Simulation summary

| Compound | Symmetry | System | Functional | Remark | Highest zone-center phonon frequency [cm⁻¹] | experiment |
|---|---|---|---|---|---|---|
| NbRuN2 | No. 123 | at 3 GPa | PET-MAD-S 1.6 (machine-learned potential) | without LO-TO splitting | 430 | - |
| antimony telluride (Sb2Te3) | No. 166 | +3% biaxial strain in the (0001) plane | PBE+D3(BJ) | without LO-TO splitting | 157 | unstrained Sb2Te3 (rhombohedral, R-3m): highest zone-centre phonon = 165 cm⁻¹ (Raman spectroscopy) |
| Ni2CoGeSi2 | No. 6 | - | PET-OMat-S (machine-learned potential) | without LO-TO splitting | 395 | - |
| InSc2N3 | No. 123 | +4.5% uniaxial strain along [001], other dimensions held | MACE-MPA-0 (machine-learned potential) | without LO-TO splitting | 510 | - |
| B1 silver fluoride | - | -1.2% uniaxial strain along [001] | LDA | without LO-TO splitting | 236 | unstrained AgF (NaCl structure, Fm-3m): zone-centre TO phonon = 5.1 THz, or 170 cm⁻¹ |
| Pd3Co5Fe2 | No. 156 | - | SevenNet-0 (machine-learned potential) | without LO-TO splitting | 326 | - |
| wurtzite SiGe | No. 186 | +2.4% uniaxial strain along [11-20], other dimensions held | BLYP | without LO-TO splitting | 375 | Si0.5Ge0.5 (diamond-type random alloy, Fd-3m): highest zone-centre phonon = 490 cm⁻¹ (film, 300 K, Raman scattering) |
| Sn3N2P2 | No. 11 | - | PET-OMat-S (machine-learned potential) | without LO-TO splitting | 719 | - |
| ScAl3C3 | P-6m2 | - | r2SCAN | without LO-TO splitting | 727 | - |
| Mo3WS5Se3 | No. 6 | +4.5% shear strain between [010] and [001] | PET-OMat-S+D3(BJ) (machine-learned potential) | without LO-TO splitting | 445 | - |
| TiFe | Pm-3m | +1.2% biaxial strain in the (001) plane | EAM (force field) | without LO-TO splitting | 266 | - |
| Al3YO6 | No. 146 | -1.2% uniaxial strain along [0001] | LDA | without LO-TO splitting | 770 | - |
| Ge3As4 | No. 159 | - | r2SCAN | without LO-TO splitting | 274 | - |
| Zr2SiN4 | No. 227 | - | MACE-MPA-0 (machine-learned potential) | without LO-TO splitting | 732 | - |
| ZnHgSeTe | No. 160 | -1% biaxial strain in the (10-10) plane | SevenNet-l3i5 (machine-learned potential) | without LO-TO splitting | 165 | - |
| inverse perovskite lithium barium fluoride | - | +3% shear strain between [110] and [001] | PBEsol | without LO-TO splitting | 401 | - |
| In3AlSb2Bi2 | No. 8 | - | PET-OMat-S (machine-learned potential) | without LO-TO splitting | 280 | - |
| ZrYCl2 | - | 2D sheet, +3.6% biaxial strain in its plane | r2SCAN | without LO-TO splitting | 286 | - |
| wurtzite mercury telluride | No. 186 | +1.2% biaxial strain in the (11-20) plane | PBE | without LO-TO splitting | 120 | HgTe (zinc blende, F-43m): highest zone-centre phonon = 116 cm⁻¹ (film, 1.5 K, resonant Raman scattering) |
| SnZnTa2 | No. 47 | +0.8% biaxial strain in the (001) plane | PBE | without LO-TO splitting | 186 | - |
| NaCl-type thallium bromide | - | - | PBEsol | without LO-TO splitting | 61 | TlBr (Pm-3m): zone-centre TO phonon = 43 cm⁻¹ (infrared reflectivity oscillator fit) |
| spinel tricobalt tetrasulfide | - | +1.5% biaxial strain in the (001) plane | PBEsol | without LO-TO splitting | 426 | Co3S4 (cubic thiospinel, Fd-3m): highest zone-centre phonon = 389 cm⁻¹ (film, Raman spectroscopy) |
| sulfur (S) | No. 152 | +2.4% biaxial strain in the (11-20) plane, other dimensions held | PBE+D3(BJ) | without LO-TO splitting | 462 | unstrained S (orthorhombic S8, Fddd): highest zone-centre phonon = 470 cm⁻¹ (powder, Raman) |
| Al5PAs4 | No. 82 | -3% biaxial strain in the (001) plane | PET-OMat-S+D3(BJ) (machine-learned potential) | without LO-TO splitting | 438 | - |
| TiWO4 | No. 65 | - | CHGNet 0.3.0 (machine-learned potential) | doubtful: it relaxed to a cell whose proportions differ from the given one's by over 8%; without LO-TO splitting | 515 | - |
| hcp titanium | - | +1.6% biaxial strain in the (0001) plane | PET-MAD-S 1.6 (machine-learned potential) | without LO-TO splitting | 196 | - |
| PbSiC2 | No. 156 | - | LDA | without LO-TO splitting | 806 | - |
| platinum disulfide (PtS2) | - | 2D sheet, on the lattice of PtSe2 | PBE | without LO-TO splitting | 308 | - |
| ZnCd2SeTe2 | No. 156 | +1.5% biaxial strain in the (0001) plane, other dimensions held | PET-OMAD-S (machine-learned potential) | without LO-TO splitting | 183 | - |
| Nb7ZrN8 | No. 47 | - | PET-OMAD-S (machine-learned potential) | without LO-TO splitting | 613 | - |
| CaKCO3F | No. 187 | on the lattice of KSrCO3F | PBE | without LO-TO splitting | 1396 | - |
| Zn3SiTe | No. 47 | - | PET-MAD-S 1.6 (machine-learned potential) | doubtful: it relaxed to a cell whose proportions differ from the given one's by over 8%; without LO-TO splitting | 440 | - |